DFT results

As measured, bulk ZnO (wurtzite, P63mc) has a band gap of 3.37 eV. r2SCAN gives the (110) surface of body-centered tetragonal zinc oxide (thickness t = 5.9 Å) a calculated direct band gap of 1.929 eV. Measurements on bulk Zn2SrN2 (P-3m1) find a band gap of 1.6 eV (powder). HSE06@PBE predicts that the (11-20) surface of trigonal Zn2SrN2 in P-3m1 (thickness t = 7.1 Å) has a calculated direct band gap of 1.399 eV. Experimentally, AlAs (F-43m) has a smallest direct gap of 3.1 eV (0 K, at zone centre). HSE06@PBE gives AlAs (aluminum arsenide) a calculated direct band gap of 2.532 eV. LDA gives monoclinic ordered WSe1.5S0.5 in Cm a calculated direct band gap of 1.273 eV. r2SCAN predicts that the (001) surface of Na4ZnCdS4 in I222 (5.4 Å film) has a calculated direct band gap of 2.877 eV. LDA predicts that a nanosheet of orthorhombic NbIr2BiS8 in Pmn2_1 (2-layer) (remark: doubtful: the gap is so narrow that the bands may be crossed or inverted) has a calculated direct band gap of 0.239 eV. Experiment gives WS2 (R3m) a smallest direct gap of 2.06 eV (3R, 77 K, A exciton transition energy, exciton binding not added). rev-vdW-DF2 gives 3R-WS2 in R3m a calculated direct band gap of 1.891 eV. Measurements on bulk NaNO2 (Imm2) find an optical gap of 3.14 eV (single crystal, 298 K, approximate, optical absorption edge). r2SCAN predicts that the (110) surface of ferroelectric sodium nitrite (thickness t = 15.2 Å) has a calculated direct band gap of 2.816 eV. PBE predicts that trigonal Cd2MgSeTe2 in P3m1 has a calculated direct band gap of 0.806 eV. Experiment gives BN (hexagonal (h-BN), P63/mmc) a smallest direct gap of 6.45 eV (film, doped, 300 K, photocurrent excitation spectroscopy). HSE06@PBE predicts that the (110) surface of cubic BN (boron nitride) in F-43m (thickness t = 6.4 Å) has a calculated direct band gap of 4.082 eV. Measurements on PbI2 (R-3m) find a band gap of 2.98 eV (film, 1 layer, scanning tunnelling spectroscopy). HSE06@PBE predicts that a nanosheet of 10H-lead(II) iodide (2-layer) has a calculated direct band gap of 3.151 eV. vdW-DF-cx gives the (100) surface of orthorhombic B3NP2 in Imm2 (thickness t = 9.0 Å) a calculated direct band gap of 1.439 eV. As measured, bulk SiO2 (P42/mnm) has an optical gap of 8.75 eV (single crystal, 290 K, optical absorption threshold). HSE06@PBE predicts that the (0001) surface of alpha-quartz SiO2 in P3221 (7.4 Å film) has a calculated direct band gap of 5.455 eV. HSE06@PBE gives a nanosheet of monoclinic MoW2S3Se3 in Cm (2-layer) a calculated direct band gap of 2.008 eV. Measurements on ZrO2 (monoclinic, P21/c) find a smallest direct gap of 5.3 eV (electron energy loss spectroscopy). HSE06 gives rutile-type zirconium dioxide a calculated direct band gap of 5.238 eV. When bulk As (orthorhombic, Cmce) is measured, the band gap is 0.3 eV (approximate, electrical gap, conductivity vs temperature). LDA predicts that a nanosheet of black arsenic (2-layer) (remark: doubtful: the gap is so narrow that the bands may be crossed or inverted) has a calculated direct band gap of 0.303 eV.